Computed values

According to r²SCAN+SOC, Sc2PdAg (Fm-3m) has a calculated Eg of 0.00 eV.

At the PBEsol0 level, Be4Zn2Se5Te (P3m1) shows a calculated minimum direct band gap of 3.475 eV.

At the SevenNet-l3i5 (machine-learned potential) level, PtNi2In4 (R-3m) shows an elastic constant C44 of 34.68 GPa, a VRH Poisson's ratio of 0.398, a polycrystalline longitudinal elastic wave velocity vl of 3.615 km/s, a transverse elastic wave velocity in the polycrystal of 1.488 km/s and an elastic-constant Debye temperature TD of 186.0 K.

At the r²SCAN level, Sc5SiTe4 (I4/m) ((001) in-plane biaxial strain of +3%) shows a density of states within about 0.2 eV of the Fermi energy of 0.610 states/eV per atom, an E_strain of 16.33 meV/atom and an average in-plane normal stress (+ tensile, − compressive) of 3.190 GPa.

At the PET-OMAD-S (machine-learned potential) level, MoAlO2 (R-3m) (at 16 gigapascals) shows an average volume per atom of 10.1 A^3/atom.

At the r²SCAN+D3(BJ) level, C16H20S2 (P-1) (at 4 GPa) shows a longest H bond length in the first coordination shell of 1.090 Å and a volume change of -16.40 %.

According to PBEsol, Cr2TiNbN4 (P2/m) (120° spin spiral) has a net magnetization of 0.00 μB/atom.

At the LDA level, Mn3Ge (Pm-3m) (spins up-up-down) shows a net magnetization of 0.33 μB/atom. When Mn3Ge (D0_22, I4/mmm) is measured, the saturation moment per atom is 0.23 μB (298 K, composition Mn3.4Ge).

According to PBEsol, MgPbSnSe3 (P3m1) has a bulk modulus B0 of 58 GPa.

At the Hartree-Fock level, ordered AgCNTe0.75S0.25 (Pm) ((001) in-plane biaxial strain of +1.5%) (remark: doubtful) shows an absorption index k at 589 nm of 0.000.

According to PET-OMat-S (machine-learned potential), CoNi12Ag3 (P4/mmm) has a lowest zone-centre optic mode frequency (negative when imaginary) of 69.59 1/cm.

At the SCAN level, Y2WMoSi2C (Cm) (remark: doubtful: it includes the strain energy of another functional's geometry) shows an enthalpy of formation of -0.63 eV per atom.

At the WC level, ScNiCr2O6 (R3) shows a net magnetization of 0.30 μB/atom.

According to r²SCAN+D3(BJ)-ATM, Zr5Al2Si3 (R-3m) has an enthalpy of formation of -0.47 eV per atom.

At the r²SCAN+D3(BJ) level, C10H12As2O4 (P-1) shows a calculated minimum direct band gap of 4.130 eV.

According to vdW-DF2, CsNaZnS2 (C2/c) (uniaxial strain ε = -3% along [100]) has a calculated Eg of 2.47 eV.

At the TASK level, MoAl2SbO8 (Cmmm) (remark: not the ground state) shows a net magnetization of 0.08 μB/atom.

At the optPBE-vdW level, Cu2PtNiAl4 (Fmm2) shows a density of states within about 0.4 eV of the Fermi energy of 0.241 states/eV per atom.

According to LDA, Rh (Fm-3m) ((110) in-plane biaxial strain of -1%) has a density of states within about 0.2 eV of the Fermi energy of 1.293 states/eV per atom and an average electron speed at the Fermi level of 6.171 10⁵ m/s.

According to r²SCAN+D3(BJ)-ATM+SOC, PtCu5Al4 (P3m1) (-3.6% biaxial strain parallel to (0001), zero out-of-plane strain) has a density of states within about 0.2 eV of the Fermi energy of 0.284 states/eV per atom.

At the r²SCAN level, NaTaF6 (Fm-3m) (+3% biaxial strain in the (111) plane, other dimensions held) shows a calculated minimum direct band gap of 6.983 eV.

According to PBEsol, CeSc2In3 (P4/mmm) (in the CeY2In3 lattice) has an average nearest-neighbour interatomic distance of 3.223 Å and an avg. NN distance at the Sc site (12 neighbors) of 3.264 Å.

According to r²SCAN+D3(BJ), C2H5O3Re (P21/c) (at 3 GPa) has an average volume per atom of 9.1 A^3/atom. Experiment gives C2H5O3Re (P21/c) at ambient pressure a volume of 11.16 Å³/atom (150 K, diffraction).

At the PBEsol level, Cs2FeF6 (P-3m1) (spins alternating (10-10) planes) shows a max. atomic spin moment ms of 3.412 μ_B and an energy difference E − E(FM start) of -104.7 meV per Fe atom.

According to LDA, CuInSn (F-43m) (+2% uniaxial strain along [100]) has a density of states within about 0.2 eV of the Fermi energy of 0.366 states/eV per atom and an average electron speed at the Fermi level of 11.75 10⁵ m/s.

At the SevenNet-l3i5 (machine-learned potential) level, RbTmSe2 (R-3m) shows an average volume per atom of 30.5 A^3/atom.

According to LDA, ZrTaSn2Se8 (P2/m) has a density of states within about 0.4 eV of the Fermi energy of 0.310 states/eV per atom.

According to PBEsol, K2PtC6N6 (P-31m) has a unit cell dimension a of 7.381 Å, a cell parameter along the c axis of 6.742 Å, a D_calc of 2.242 g/cm³ and an average nearest-neighbour interatomic distance of 1.446 Å. Measurements on it find a = 7.393, c = 6.661 Å (296 K, diffraction).

At the PBEsol level, UCoP2 (P4/nmm) (uniaxial strain ε = +1% along [001]) shows a unit cell dimension a of 3.635 Å, a cell parameter along the c axis of 9.172 Å, a D_calc of 9.836 g/cm³, an average nearest-neighbour interatomic distance of 2.463 Å, a d_min(U–first shell) of 2.800 Å and a longest U bond length in the first coordination shell of 3.027 Å.

According to PET-MAD-S 1.6 (machine-learned potential), AgC2N3 (Pnma) (at 8 gigapascals) has an average volume per atom of 11.5 A^3/atom. In the lab, AgC2N3 (Pnma) at ambient pressure shows a volume of 14.53 Å³/atom (diffraction).

At the PET-OMAD-S (machine-learned potential) level, Cd3SeTe2 (C222) shows an enthalpy of formation of -0.35 eV per atom.

At the PET-MAD-S 1.6+D3(BJ) (machine-learned potential) level, IrSeF (P3m1) shows an elastic constant C44 of 20.39 GPa and a VRH Poisson's ratio of 0.280.